Simulation summary

formula	symmetry	system	method	remark	result	expt.
Ca₄AuZn	#123	-	GGA-PBEsol	-	lowest q = 0 optical phonon frequency ν_opt (minus sign if imaginary) 42.49 cm^-1; phonon-limited basal-plane resistivity at room temperature 19.07 μΩ-cm; phonon-limited electrical resistivity ρc at room temperature 16.54 μΩ-cm; λep 0.283; electron mean free path (EMFP) at room temperature 9.104 nm	-
MoGa	#63	-	PBEsol+DMFT	-	maximum PM-phase persistent d-shell moment 0.169 Bohr magnetons; largest instantaneous d-electron local moment 1.788 Bohr magnetons; effective mass enhancement 1.171	-
scandium vanadate (ScVO₄)	#13	-	PET-OMAD-S+D3(BJ) (machine-learned potential)	-	volume per atom 9.8 Å³/atom	ScVO4 (I41/amd): volume = 11.79 Å³/atom (296 K, diffraction)
W2SeS2Te	Cm	-	rVV10	-	calculated Eg 0.47 eV	-
LaAuOSe	#129	-	r²SCAN	-	electron band mass 0.24 m_e	-
TaWMo2As4	Amm2	-	GGA-PBEsol	-	bulk modulus B0 202 GPa	-
ordered Mg₀.₅Hg₀.₅Se	#11	-	PBEsol+D3(BJ)	-	calculated Eg (direct) 0.456 eV	-
Fe₃CoSn₈	#89	-	HSEsol	doubtful: the cell isn't fully relaxed	near-Fermi-level density of states (DOS, window half-width ≈ 0.4 eV) 0.329 states/eV per atom; spin polarization around the Fermi energy -5.33 %; max. atomic spin moment ms 3.109 Bohr magnetons	-
PdCu	#166	-	r²SCAN	-	heat of formation -0.09 eV atom⁻¹	PdCu (Pm-3m): formation enthalpy = -25.3 kJ/mol
MnCuZn₆	#123	+2% isotropic strain within the (001) plane	HSE	-	lowest q = 0 optical phonon frequency ν_opt (minus sign if imaginary) 52.46 cm^-1	-
Sn₃S₂Se₄	#8	-	rVV10	-	heat of formation -0.36 eV atom⁻¹	-
KAlS₂	#119	-	RPA@r2SCAN	-	heat of formation -1.59 eV atom⁻¹	-
ilmenite-type nickel(II) titanate	-	-1.5% axial strain along [0001] at fixed cross-section	B3LYP	not the ground state	max. atomic spin moment ms 1.707 Bohr magnetons; strain energy 2.085 meV atom⁻¹; applied uniaxial stress (σ > 0 for tension) -4.334 GPa	unstrained NiTiO3 (R-3): ordered moment = 2.25 μB (powder, for Ni, neutron diffraction)
PtAl5	P-3m1	on the lattice of NiAl5	GGA-PBEsol	-	near-Fermi-level density of states (DOS, window half-width ≈ 0.2 eV) 0.374 states/eV per atom	-
VIrMn	#194	-	GGA-PBEsol	-	elastic stiffness constant C33 617.4 GPa; elastic stiffness constant C44 125.2 GPa; νH 0.299; longitudinal sound speed in the polycrystalline material 6.032 km s⁻¹; transverse acoustic velocity vT in polycrystalline form 3.231 km s⁻¹; θD from elastic constants 464.8 K	-
Na₂LiInCl₆	#146	-	r²SCAN	-	mean electronic dielectric constant ε∞ 2.573; long-wavelength refractive index n∞ averaged over polarisation directions 1.604; signed birefringence (nε − nω) -0.066	-
ordered InTe₀.₅S₀.₅	#31	under uniaxial strain of +1% in the [001] direction	r2SCAN+D4	-	calculated Eg (direct) 1.583 eV	-
In₅Ga₂N₇	#119	-	PET-OMAD-S (machine-learned potential)	-	bulk modulus B0 142 GPa	-
RhPt5	C2/m	+1.2% uniaxial strain along [100]	HSEsol	-	calculated Eg 0.00 eV	-
Ba₃SiS₄O	#160	-	GGA-PBEsol	-	volume per atom 27.0 Å³/atom	-
Ta₂Ti₃Mn	#166	-	AM05	-	near-Fermi-level density of states (DOS, window half-width ≈ 0.2 eV) 0.846 states/eV per atom	-
fluorite-type platinum dialuminide	#225	under uniaxial strain of -1.2% in the [001] direction	r²SCAN	-	volume per atom 17.1 Å³/atom	unstrained PtAl2 (Fm-3m): volume = 17.20 Å³/atom (diffraction)
Ba₃La	#187	in the unit cell of Ba₃Sr	SevenNet-0 (machine-learned potential)	without LO-TO splitting	highest phonon wavenumber at q = 0 (without LO–TO splitting) 62 cm^-1	-
Sr₂InSbO₆	#12	-	HSE	-	calculated Eg 3.56 eV	Sr2InSbO6 (P21/c): band gap = 4.2 eV (powder, diffuse reflectance)
As2OS2	Cmc21	-	r2SCAN+D3(BJ)	-	volume per atom 20.2 Å³/atom	-
YSc₃In₂N₆	#156	+1.5% isotropic strain within the (101̄0) plane	PET-OMat-S (machine-learned potential)	-	volume per atom 12.8 Å³/atom	-
HfIr₄Al₃	#123	-	PET-OMat-S (machine-learned potential)	-	bulk modulus B0 219 GPa	-
HfTiWSi₆	#3	-	MS-PBEl	-	near-Fermi-level density of states (DOS, window half-width ≈ 0.2 eV) 0.244 states/eV per atom	-
Hf₂Mo₂CN₂	#44	in the unit cell of Hf₂Nb₂CN₂	r²SCAN	without LO-TO splitting	highest phonon wavenumber at q = 0 (without LO–TO splitting) 589 cm^-1	-
Be₂SnZn₂S₅	#44	-	PET-OMat-S+D3(BJ) (machine-learned potential)	without LO-TO splitting	highest phonon wavenumber at q = 0 (without LO–TO splitting) 603 cm^-1	-
MgYIr₂In₂	#164	-	HSE12s	-	volume per atom 19.7 Å³/atom	-
Ti₃ZrC₂As₂	#156	in the unit cell of Ti₃TaC₂As₂	r²SCAN	-	avg. NN distance rNN 2.284 Å; average of the 3 shortest interatomic distances from the Zr site 2.281 Å	-